formula & space group & system & theory & remark & result \\
\hline
ScInAl2O6 & P-3m1 & - & r2SCAN & - & electronic permittivity by r2SCAN 3.70 \\
La₈Ni₂₆Br₃ & P2/m & - & r2SCAN & - & calculated band gap 0.00 eV \\
KNi₄O₈ & R3̄m & - & r2SCAN & - & formation energy -1.13 eV/atom \\
CuAl₂VN₄ & I4̄2m & - & r2SCAN & - & electronic permittivity by r2SCAN 8.99 \\
Pt₈PTe₇ & P4̄m2 & - & r2SCAN & - & magnetic moment 0.00 μB/atom \\
InAlCl₄(011) surface & P2₁/c & - & r2SCAN & - & surface energy 0.08 J/m2 \\
La₃Cu₃Bi₄ & I4̄3d & - & r2SCAN+rVV10 & - & density 9.52 g/cm³; energy above competing phases 8 meV/atom; cohesive energy 4.31 eV/atom \\
LiLa₂AsO₆ & R3̄ & ion: Cu, by: interstitial, directions: 1 & HSE06 (on a learned potential's structures, which DFT didn't relax again where its forces were small, with any size correction from that potential's own relaxations, and in HSE06's lattice) & here with no correction for the supercell's size & migration barrier for interstitial Cu along the easiest path, by HSE06 0.73 eV \\
MgTi₃V₂Si₂O₁₆ & P4̄ & - & HSE06 & - & calculated least direct gap 4.50 eV \\
LuTi₂N₂(011) surface & Immm & - & r2SCAN & - & work function 3.69 eV \\
TiSi₅O₁₂ & C2 & - & r2SCAN & - & energy above competing phases 33 meV/atom \\
BeSiB₂N₄ & I4̄ & - & HSE06 & - & calculated band gap 4.81 eV \\
Ac₄Pd₂ThTe₈ & I4̄ & - & r2SCAN+rVV10 & - & volume 33.2 Å³/atom \\
LiGa₂Te₄(0001) surface & R3̄m & - & r2SCAN+rVV10 & - & work function 4.75 eV \\
Li₄Mg₂GeSe₂ & P3̄m1 & - & r2SCANh & - & formation energy -1.05 eV/atom \\
Cs₂SnSe₂S & C2/m & - & r2SCAN+rVV10 & - & formation energy -1.13 eV/atom \\
TiTaC₂ & R3̄m & H interstitial & r2SCAN & in a cell of 12 atoms & binding energy of one added H atom -1.32 eV; volume that one added H atom takes up 2.9 Å³ \\
Nb₉O₂₁(AsO₄) & I4̄ & - & HSE06 & - & calculated band gap 3.72 eV \\
CaLaAlSiN₄ & Pca2₁ & - & an estimate of Ce³⁺'s light (PBEsol ΔSCF and a learned potential's force constants, scaled to measurement) & - & estimated energy of Ce³⁺'s 5d-4f emission 1.94 eV \\
ZnTa₂O₆ & P3̄ & - & r2SCAN & - & electronic permittivity by r2SCAN 4.70 \\
RbCu₉HgMnSb₄S₁₃ & C2 & - & HSE06 & - & calculated least direct gap 2.12 eV; density 4.84 g/cm³; energy above competing phases 46 meV/atom \\
La₂ThScNi₂ & Pmm2 & - & r2SCAN & - & density 6.99 g/cm³; energy above competing phases 158 meV/atom; cohesive energy 4.65 eV/atom; states at Fermi level 0.92 per eV per atom \\
Sc₁₁Ge₁₀ & I4/mmm & - & r2SCAN & - & bulk modulus 92 GPa \\
BaSc₂Te₄ & P2/m & - & r2SCAN & - & calculated band gap 0.57 eV \\